First-principles data

At the HSE level, As2 In4 P1 Sb1 (Pmm2, No. 25) shows a computed lowest direct bandgap of 0.338 eV.
According to SevenNet-0 (machine-learned potential), a sheet of FeSe (remark: without LO-TO splitting) has a top zone-centre optical mode of 291 cm^-1.
Experiment gives unstrained PbHfO3 (perovskite, Pbam) a band gap of 3.4 eV (optical measurement). According to DFT-LDA, PbHfO3 (Amm2) (on the lattice of PbTiO3) has a computed E_g of 2.51 eV.
Measurements on unstrained Cu1 Ga1 S2 (chalcopyrite, I-42d) find a highest zone-centre phonon of 372 cm⁻¹ (Raman spectroscopy). According to PBE+D3(BJ), Cu1 Ga1 S2 (P4/mmm, No. 123) (uniaxially strained by -2.4% along [001]) (remark: without LO-TO splitting) has a top zone-centre optical mode of 373 cm^-1.
According to r²SCAN, Ca4 O6 Pd1 (R-3c, No. 167) (biaxial ε_∥ = -1.2%, (0001) plane) has an electron band mass of 1.70 m_0.
At the MACE-MPA-0 (machine-learned potential) level, Nb1 Se5 Ta1 (Cm, No. 8) (uniaxially strained by -3% along [001]) shows a V/N of 33.2 A^3/atom.
According to SevenNet-0 (machine-learned potential), Fe3 Ga2 Mn3 (Amm2, No. 38) (+3% equibiaxial strain in (010), other strain components zero) has a ΔE vs. the undeformed cell of 13.25 meV per atom and an average in-plane stress (tensile positive) of 5.481 GPa.
At the HSE06@PBE level, Al1 Ga1 In2 O6 (P-6m2, No. 187) (pressurized to 9 GPa) shows a computed E_g of 3.54 eV.